Computed values

In experiments on Cu2O (Pn-3m), the C11 is 121 GPa (cuprite, simple cubic, quoted earlier experiment), the C12 is 105 GPa (cuprite, simple cubic, quoted earlier experiment) and the C44 is 12.1 GPa (pulse-echo). According to PET-OMAD-S+D3(BJ) (machine-learned potential), Cu2O in Pn-3m has a second-order elastic constant C11 of 136.9 GPa, a second-order elastic constant C12 of 141.6 GPa and a second-order elastic constant C44 of 7.49 GPa.

At the LDA level, Ge3Ti5C5Sn3 in P3m1 shows a near-Fermi-level density of states (DOS, window half-width ≈ 0.4 eV) of 0.557 states/eV per atom.

At the PBE level, a nanosheet of TiSSe (on the lattice of SnSSe) shows a calculated direct gap Eg,dir of 0.383 eV.

Measurements on unstrained Ga2O3 (α, corundum, R-3c) find a band gap of 5.1 eV. According to HSE06@PBE, alpha-Ga2O3 (-1.2% uniaxial strain along [0001]) has a calculated VBM–CBM gap of 4.00 eV.

At the PBE level, MgCo6As3P in P-6m2 shows a cell length a of 6.779 Å and a lattice constant c of 3.462 Å.

At the PBEsol level, FeSbO4 in Cmmm shows a maximum site-projected spin moment of 3.691 μ_B.

In experiments on CdZn3O4 (alloy, P63mc), the band gap is 2.46 eV (film, near-band-edge luminescence). According to r2SCAN, CdZn3O4 in Amm2 has a calculated direct gap Eg,dir of 0.627 eV.

At the LDA level, Ba2TiVS6 in P-3m1 (+1.5% biaxial strain in the (11-20) plane) shows an εzz (z normal to the (11-20) plane) of -0.959 %.

At the HSE06@PBE level, LaLuAl2O6 in R32 (+2.4% biaxial strain in the (0001) plane) (remark: doubtful: the result may have an error that comes from the set-up or the analysis) shows a calculated VBM–CBM gap of 6.74 eV.

According to SevenNet-l3i5+D3(BJ) (machine-learned potential), La2CH2 in I-4m2 (at 6 GPa) has a mean atomic volume of 21.3 Å^3/atom.

According to r2SCAN, W2PtNi in Pmmm has a near-Fermi-level density of states (DOS, window half-width ≈ 0.2 eV) of 0.742 states/eV per atom and an average band velocity magnitude at EF of 3.773 10⁵ m/s.

According to MACE-MPA-0 (machine-learned potential), Sn2Ge3Si3 in Cm (+2% uniaxial strain along [100]) has a mean atomic volume of 25.0 Å^3/atom.

According to LDA, Si2GeSn in Pmm2 (+3% biaxial strain in the (001) plane) has a strain energy of 15.29 meV per atom and a mean in-plane normal stress in the tension-positive convention of 3.410 GPa.

According to PET-OMat-S (machine-learned potential), RuCoNi in P3m1 (+1% biaxial strain in the (0001) plane) has a mean atomic volume of 12.2 Å^3/atom.

At the RPBE level, RuPdCo2Ge4 in Pm (remark: doubtful: it includes the strain energy of another functional's geometry) shows an enthalpy of formation of -0.14 eV atom⁻¹.

According to LDA, Ag3CdNiSe4 in P-43m has a near-Fermi-level density of states (DOS, window half-width ≈ 0.2 eV) of 0.801 states/eV per atom, a spin polarization around the Fermi energy of 0.34 % and a maximum site-projected spin moment of 0.254 μ_B.

At the GFN1-xTB (tight binding) level, In8P5As3 in Pm shows a Hill shear modulus of 21.24 GPa and a VRH Young's modulus of 57.21 GPa.

At the PBEsol level, VTa2NbO8 in Pm shows a spin polarization around the Fermi energy of 34.26 % and a maximum site-projected spin moment of 1.451 μ_B.

In the lab, LaAlGe (I41md) shows a = 4.339, c = 14.821 Å (tetragonal, ordered alpha-ThSi2 derivative, single crystal, 300 K, powder XRD). At the PBE level, LaAlGe in I4_1md shows a cell length a of 4.370 Å, a lattice constant c of 14.86 Å, a ρ of 5.583 g cm⁻³ and a ⟨dNN⟩ of 2.753 Å.

At the SCAN level, SbVSe4 in P-6m2 (remark: doubtful: it includes the strain energy of another functional's geometry) shows an enthalpy of formation of -0.27 eV atom⁻¹.

At the PBEsol level, Li2TaO2 in P-3m1 (+4.5% shear strain between [010] and [100]) shows a strain energy of 2.874 meV per atom and a σ_shear of 2.846 GPa.

At the PBE level, Ga2BAs3 in Imm2 (-3% biaxial strain in the (010) plane) shows a strain energy of 20.94 meV per atom and a mean in-plane normal stress in the tension-positive convention of -5.630 GPa.

At the PET-MAD-S 1.6 (machine-learned potential) level, Pb2ZnTe3 in I-4m2 shows a wavenumber of the lowest-lying optical phonon at the Brillouin zone centre (negative if imaginary) of -31.97 cm-1.

At the PBE level, H2PbFe2As2O10 in C2/m shows a calculated VBM–CBM gap of 0.00 eV.